Simulation summary

Zr2HfC2N (P-3m1, #164) by r²SCAN -> V/N 13 Å³/atom
rocksalt PbSe (Fm-3m, #225), +1% biaxial strain in the (110) plane by rev-vdW-DF2 -> V/N 30 Å³/atom; vs experimental value: unstrained PbSe (Fm-3m): volume 28.45 Å³/atom (120 K, diffraction)
ordered Cd0.125Mg0.875O (P3m1, #156) by BEEF-vdW -> V/N 13 Å³/atom
GaAl4P2As3 (I-4m2, #119), -0.75% uniaxial strain along [110] by DFT-LDA -> V/N 21 Å³/atom
BaIn2Ga2 (I4/mmm), at 2 GPa by r2SCAN+SOC -> V/N 25 Å³/atom
InAlPAs (P3m1, #156), at 2 GPa by GGA-PBEsol -> V/N 23 Å³/atom
CaAuF5 (P-1), -0.5% biaxial strain in the (001) plane by SevenNet-l3i5 (machine-learned potential) -> V/N 18 Å³/atom
TiRu6Rh (Fm-3m, #225) by revTPSS -> V/N 14 Å³/atom
Hg4SSeTe2 (Amm2) by GGA-PBEsol -> V/N 31 Å³/atom
ordered Sn0.5Ge0.5 (P6_3mc, #186) by SCAN -> V/N 29 Å³/atom
SrS3 (P-42_1m, #113) by GGA-PBEsol -> V/N 21 Å³/atom
TiTaGaAl (Pmmm) by TPSS -> V/N 16 Å³/atom
CuCrSe2 (R3m), at 5 GPa by HSE12 -> V/N 18 Å³/atom; vs experimental value: CuCrSe2 (R3m) at ambient pressure: volume 18.89 Å³/atom (diffraction)
Al6PAs5 (P-4m2, #115) by r2SCAN+D3(BJ)-ATM -> V/N 22 Å³/atom
ReO3 (P4/mmm, #123) by r2SCAN+rVV10 -> V/N 13 Å³/atom; vs experimental value: ReO3 (Pm-3m): volume 13.02 Å³/atom (diffraction)
CuCd2GaSe4 (I-4, #82) by GGA-PBEsol -> V/N 25 Å³/atom